DFT results

Q: What does DFT-PBE give for rutile GeO2?
A: The calculated band gap is 1.65 eV.
Experiment gives it an optical gap of 5.35 eV (rutile, direct-allowed transition).

Task: estimate the DFT-PBE result for matlockite PbFCl (P = 4 GPa).
Answer: calculated band gap 3.42 eV
In experiments on PbFCl (P4/nmm) at ambient pressure, the band gap is 5.2 eV (single crystal, reflection spectroscopy).

Q: What does r2SCAN+rVV10 give for CdSn2O3 (space group Cmm2)?
A: The density of states within about 0.4 eV of the Fermi level is 0.059 states/eV per atom.

Task: estimate the DFT (LDA) result for InLiS2 (space group P3m1).
Answer: calculated smallest direct gap 0.611 eV
In the lab, InLiS2 (orthorhombic, Pna21) shows a band gap of 3.57 eV.

Task: estimate the DFT-PBEsol result for Sr2TaSnO6 (space group C2/m).
Answer: calculated band gap 0.00 eV

Q: What does DFT-r2SCAN give for InSbNAs (space group P3m1) (remark: without LO-TO splitting)?
A: The highest zone-center phonon frequency is 459 cm⁻¹.

Q: What does PBE+D3(BJ) give for HfPtS4 (space group P2/m) (-1.5% biaxial strain in the (100) plane)?
A: The mean electron effective mass is 0.42 electron masses.

Task: estimate the DFT-PBE result for Sn2CdAu (space group P-3m1) (remark: doubtful).
Answer: energy relative to the P-6m2 order with 50% unlike pairs -44.38 meV/atom

Q: What does DFT (LDA) give for MgMn2S4 (space group Fd-3m)?
A: The volume is 16.6 Å³ per atom.

Q: What does SevenNet-l3i5 (machine-learned potential) give for rhombohedral FeBiO3 (space group R3c) (P = 2.5 GPa)?
A: The volume is 11.9 Å³ per atom.
Experiment gives FeBiO3 (R3c) at ambient pressure a volume of 12.48 Å³/atom (diffraction).

Q: What does MACE-MPA-0+D3(BJ) (machine-learned potential) give for YSc2In2N5 (space group R-3m) (-1% uniaxial strain along [1-100])?
A: The energy relative to the unstrained cell is 1.176 meV/atom and the uniaxial stress, positive in tension is -3.051 GPa.

Q: What does DFT-PBEsol give for ordered Ge0.125Si0.875 (space group Cm) (P1 before optimization)?
A: The volume is 20.4 Å³ per atom.